First-principles data

β-FeB [Pnma] by PBEsol → ΔH<sub>f</sub> -0.43 eV per atom [experiment: formation enthalpy = -73 kJ/mol, or -0.3783 eV/atom (quoted from thermochemical reference data)]
(11-20) AlGaNAs surface [#156], t<sub>film</sub> = 3.5 Å by PET-OMat-S (machine-learned potential) → surface formation energy 0.05 J m⁻²
K6ZnS4 [P63mc], As substituting for S (7-fold site), 12.5% As by HSE06 → calculated widest gap in the density of states around E<sub>F</sub> 1.606 eV, calculated HOMO-LUMO gap 0.000 eV, total spin moment m<sub>s</sub> of the cell 1 μB, maximum spin magnetic moment on a single atom 0.358 μB
C15 Ir<sub>2</sub>Ca [#227], Ni substituting for Ir, 1 out of 16 by PET-OMat-S (machine-learned potential) → substitution energy 0.17 eV
argutite (GeO<sub>2</sub>), (100) facet, t<sub>film</sub> = 11.2 Å by PBE → ionization potential 8.32 eV
(010) Al<sub>2</sub>GaInP<sub>4</sub> surface [#8], t<sub>film</sub> = 7.9 Å by PBE → electron affinity χ 4.19 eV
(001) Nb<sub>2</sub>MgO<sub>5</sub> surface [#63], t<sub>film</sub> = 9.8 Å by PBEsol → calculated minimum direct band gap 0.536 eV
rock-salt BaS, neutral O in an interstitial position, 32-atom cell, S-rich growth conditions by PBEsol+D3(BJ) (remark: doubtful: it includes the strain energy of another functional's geometry) → ΔE<sub>f</sub> -1.25 eV